Simulation summary

At the DFT (PBEsol) level, monoclinic Fe3 Mn1 Ni1 Pt3 in P2/m, monoclinic shows a formation energy of -0.15 eV/atom.
At the DFT (PBEsol) level, an isolated sheet of Se1 Ta1 Te1 (uniaxially strained in-plane by +2.4%, normal to a shortest lattice vector, remaining dimensions unchanged) shows a work function φ of 5.04 eV.
At the DFT (PBE) level, trigonal C5 Pt1 Si5 Sn1 in P3m1, trigonal shows a N(E) within ~0.4 eV of EF of 0.110 states/eV per atom.
At the HSE06@PBE level, hexagonal Al1 As1 B1 N1 in P-6m2, hexagonal (+0.5% equibiaxial strain in (0001)) shows a calculated smallest direct gap of 1.328 eV.
In experiments on KCrS2 (R-3m), the volume is 19.99 Å³/atom (diffraction). At the DFT (PBE) level, KCrS2 in R-3m (spins alternating (0001) planes) shows a volume per atom of 20.6 Å^3/atom.
At the DFT (PBE) level, Hf3NbO8 in Pmm2 (-2.25% uniaxial strain along [001]) shows an a of 3.595 Å, a unit-cell parameter b of 7.180 Å, a unit cell dimension c of 5.082 Å, a crystal density of 9.576 g/cc, a mean nearest-neighbour distance of 2.061 Å and a shortest bond length from Nb to its first coordination sphere of 2.042 Å.
According to revPBE, hexagonal Al1 N2 P1 in P-6m2, hexagonal (remark: doubtful) has an average Fermi velocity of 4.829 10⁵ m/s.
According to MACE-MPA-0 (machine-learned potential), rhombohedral Al1 Ga1 Lu2 O6 in R3, rhombohedral has a volume per atom of 11.5 Å^3/atom.
According to HSE06@PBE, an isolated sheet of Br4 Hg1 Pb1 has an electron affinity of 4.39 eV.
At the GFN1-xTB (tight binding) level, tetragonal ordered Sn0.25Si0.25Ge0.5 in I-42d, tetragonal (+1% [001] uniaxial strain) shows a volume per atom of 25.3 Å^3/atom.
According to DFT (PBEsol), orthorhombic Nb1 O8 Ta2 V1 in Imm2, orthorhombic has an a of 6.737 Å, a unit-cell parameter b of 6.806 Å, a unit cell dimension c of 5.917 Å, a crystal density of 7.757 g/cc and a mean nearest-neighbour distance of 1.991 Å.
At the DFT (PBEsol) level, cubic Na2 Nb1 O6 Ta1 in Fm-3m, cubic (+2% [110] uniaxial strain) shows a me* of 0.40 m_e.
Experimentally, InSe (rhombohedral, R3m) at ambient pressure has a smallest direct gap of 1.35 eV. At the PBEsol+D3 level, γ-indium(II) selenide (pressure: 3 GPa) shows a calculated smallest direct gap of 0.490 eV.
According to HSE06 hybrid DFT, CrRuO3 in R3c (remark: not the ground state) has a net spin moment of 0.00 Bohr magnetons per atom.
According to PET-OMat-S (machine-learned potential), orthorhombic C4 Nb1 Ta2 Ti1 in Cmmm, orthorhombic ([100]–[001] shear strain: +6.75%) has an energy relative to the unstrained structure of 37.69 meV/atom and a τ_shear of 16.49 GPa.
According to r2SCAN meta-GGA, an isolated sheet of Nb1 S1 Se1 (remark: doubtful) has a work function φ of 5.78 eV.